{"compound": "SnPt3S4", "space_group": "Pmmm", "method": "DFT-LDA", "mean atomic volume [Å^3/atom]": 19.7}
{"compound": "CdNi2O4", "space_group": "Fd-3m", "method": "DFT (PBEsol)", "mean density of states in a window of roughly ±0.4 eV centred on E_F [states/eV per atom]": 0.531, "spin polarisation near the Fermi level [%]": 72.14, "largest single-site spin moment (m_max) [μ_B]": 0.725}
{"compound": "TaW2Mo3", "space_group": "Pm", "system": "+0.75% uniaxial strain along [100]", "method": "PET-MAD-S 1.6 (machine-learned potential)", "mean atomic volume [Å^3/atom]": 16.2}
{"compound": "SrMnSbF", "space_group": "P4/nmm", "system": "-0.75% biaxial strain in the (001) plane", "method": "DFT (PBEsol)", "largest single-site spin moment (m_max) [μ_B]": 3.491, "E_strained − E_unstrained [meV per atom]": 0.621, "avg. in-plane stress (+ = tension) [GPa]": -0.567}
{"compound": "CaBiI", "space_group": "Fmmm", "system": "at 6 GPa", "method": "DFT (PBE)", "remark": "doubtful", "mean density of states in a window of roughly ±0.2 eV centred on E_F [states/eV per atom]": 0.188}
{"compound": "rutile WO2", "space_group": "P42/mnm", "method": "DFT-LDA", "mean density of states in a window of roughly ±0.2 eV centred on E_F [states/eV per atom]": 0.267}
{"compound": "beta-bismuth orthoarsenate", "system": "-1% biaxial strain in the (001) plane", "method": "AM05", "calculated minimum direct energy gap [eV]": 2.801}
{"compound": "Fe3Al2B", "space_group": "P4_332", "method": "DFT (PBE)", "formation enthalpy [eV per atom]": -0.24}
{"compound": "Cu3Au-type HfRh3", "system": "at 4 GPa", "method": "PET-MAD-S 1.6 (machine-learned potential)", "mean atomic volume [Å^3/atom]": 14.7, "experiment": "HfRh3 (Pm-3m) at ambient pressure: volume = 14.96 Å³/atom (diffraction)"}
{"compound": "Mn5SiC2", "space_group": "I4/mcm", "method": "DFT (PBE)", "unit-cell parameter a [Å]": 5.580, "lattice parameter c [Å]": 9.648}
{"compound": "Ge3Sb4", "space_group": "Fd-3m", "method": "PET-OMAD-S (machine-learned potential)", "remark": "without LO-TO splitting", "highest phonon wavenumber at q = 0 (without LO–TO splitting) [cm-1]": 185}
{"compound": "Hg3S2Se", "space_group": "P3m1", "method": "DFT (PBEsol)", "remark": "doubtful", "elastic stiffness constant C44 [GPa]": 12.93, "Poisson's ratio (Voigt–Reuss–Hill average)": 0.385, "longitudinal sound velocity v_l (polycrystalline) [km/s]": 3.126, "polycrystalline shear wave velocity [km/s]": 1.351, "θ_D from the mean sound velocity [K]": 152.1}
{"compound": "RuNi", "space_group": "R-3m", "method": "DFT-LDA", "formation enthalpy [eV per atom]": 0.17}
{"compound": "4H-stannic selenide", "space_group": "P6_3mc", "system": "-1.5% biaxial strain in the (0001) plane", "method": "PBE+D3(BJ)", "calculated band gap [eV]": 0.24, "experiment": "unstrained SnSe2 (P-3m1): band gap = 1.02 eV"}
{"compound": "Al2InGa3N3P3", "space_group": "P31m", "method": "DFT-LDA", "mean atomic volume [Å^3/atom]": 15.5}
{"compound": "tricopper germanide", "space_group": "P-6m2", "system": "-0.75% biaxial strain in the (0001) plane", "method": "DFT (PBEsol)", "(0001) out-of-plane strain [%]": 0.581}